Computed values

At the DFT-HSE06 level, Mg3SSe2 (space group #164) shows a calculated bandgap energy of 2.81 eV. According to DFT-HSE06, Al8KNa7O32Si8 (space group #1) has a calculated bandgap energy of 6.31 eV. At the DFT-HSE06 level, RbCaBr3 (space group Pnma) shows a calculated bandgap energy of 5.57 eV. At the DFT-HSE06 level, BaMg2O3 (space group #12) shows a calculated bandgap energy of 4.25 eV. According to G0W0 with spin-orbit coupling, Na3InF6 (space group P21/c) has a calculated bandgap energy of 10.19 eV. According to DFT-r2SCAN, Ir5Ru4 (space group #166) has a calculated bandgap energy of 0.00 eV. At the DFT-HSE06 level, Er2S4Sr (space group #62) (remark: 4f levels left out) shows a calculated bandgap energy of 2.72 eV. Measurements on Er2S4Sr (Pnma) find a band gap of 3.54 eV (orthorhombic). At the DFT-HSE06 level, BPSi2 (space group #24) shows a calculated bandgap energy of 0.70 eV. According to DFT-HSE06, Ag8Se (space group #139) has a calculated bandgap energy of 0.00 eV. According to DFT-HSE06, AlGaSb2 (space group #122) has a calculated bandgap energy of 1.42 eV. According to DFT-r2SCAN, monoclinic FOSc has a calculated bandgap energy of 5.04 eV. According to DFT-HSE06, InAl2N3 (space group Cmc21) has a calculated bandgap energy of 3.51 eV. At the DD-r2SCANH with spin-orbit coupling level, Cu2ZnSiTe2Se2 (space group C2) shows a calculated bandgap energy of 1.25 eV. According to DFT-r2SCAN, MnFe2Al3 (space group Pmmm) has a calculated bandgap energy of 0.00 eV. At the DFT-HSE06 level, KPrS4Si (space group #4) (remark: 4f levels left out) shows a calculated bandgap energy of 3.66 eV. According to DFT-HSE06, BiCa2O6Y (space group #146) has a calculated bandgap energy of 3.81 eV. At the DFT-HSE06 level, HfO4Zn2 (space group #12) shows a calculated bandgap energy of 4.59 eV. At the DFT-r2SCAN level, Cu2GeS2Te (space group #44) shows a calculated bandgap energy of 0.34 eV. At the DFT-HSE06 level, monoclinic F6S shows a calculated bandgap energy of 9.20 eV. At the r2SCAN+rVV10 level, Pb2SeTe (space group #166) shows a calculated bandgap energy of 0.80 eV. When PbSe0.5Te0.5 (alloy, Fm-3m) is measured, the band gap is 0.3 eV (300 K, optical gap). According to DFT-HSE06, sulvanite-type Cu3Te4V (space group #215) has a calculated bandgap energy of 1.10 eV. At the DFT-HSE06 level, CsMgH3 (space group Pmmn) shows a calculated bandgap energy of 3.94 eV. At the G0W0 with spin-orbit coupling level, Cd2Sn2As3P (space group C2) shows a calculated bandgap energy of 0.35 eV. At the HSE06+D3 level, C18H5BO2NSClF10 (space group #2) shows a calculated bandgap energy of 4.54 eV.